{"formula": "Ru2VGe", "sg": "Fm-3m", "xc": "LAK", "cell length a [Å]": 6.052}
{"formula": "pyrite-type OsSe2", "xc": "HSEsol", "calculated band gap [eV]": 0.67}
{"formula": "BeAlSiO4(OH)", "sg": "P21/c", "xc": "revPBE+D3", "remark": "of the electrons alone, at long wavelengths", "refractive index": 1.69, "double refraction": 0.0199, "lab value": "refractive index = 1.655 (euclase, single crystal, at 589 nm, single value), size of the birefringence = 0.02 (euclase, at 589 nm)"}
{"formula": "2H-Se2W", "xc": "PBE0", "remark": "the highest of several in any direction", "LO phonon frequency at Γ [cm^-1]": 321}
{"formula": "Co3Lu", "sg": "R-3m", "xc": "rev-vdW-DF2", "formation energy from the elements [eV/atom]": -0.23}
{"formula": "wurtzite-stannite CdCu2GeS4", "sg": "Pmn2_1", "xc": "PBE+D3", "formation energy from the elements [eV/atom]": -0.42}
{"formula": "RbOs2O6", "sg": "Fd-3m", "xc": "BEEF-vdW", "compressional wave velocity v_p [km s⁻¹]": 5.84, "shear-wave speed [km s⁻¹]": 3.41, "Debye temperature T_D [K]": 457, "lab value": "Debye temperature = 230 K (beta-pyrochlore, powder, 1 K, calorimetric, specific heat)"}
{"formula": "NaP2S6Sm", "sg": "P2_1/c", "xc": "vdW-DF2", "formation energy from the elements [eV/atom]": -0.99}